Simulation summary

Within DFT (PBEsol), L10 RhV is found to have a V/N of 13.2 Å³/atom. Experimentally, RhV (P4/mmm) has a volume of 13.58 Å³/atom (diffraction).
Within PET-MAD-S 1.6 (machine-learned potential), TlInCuCl2Br2 (Cmcm) is found to have a V/N of 26.5 Å³/atom.